Cs3LuCl3Br3 (R3m, rhombohedral) / RPBE (remark: doubtful: it includes the strain energy of another functional's geometry) / energy of formation: -2.0 eV/atom
thortveitite-type Mg2As2O7, [100] axis strained by +1.6%, remaining dimensions unchanged / PBEsol (remark: without LO-TO splitting) / top optical phonon: 957 cm-1; vs experiment: unstrained Mg2As2O7 (C2/m): highest zone-centre phonon = 1006 cm⁻¹ (powder, highest infrared absorption maximum)
MoNiSiGe (Pmm2, orthorhombic) / PBE / calculated band gap: 0.0 eV
In4NPSb2 (R3m) / PBE / energy of formation: 0.1 eV/atom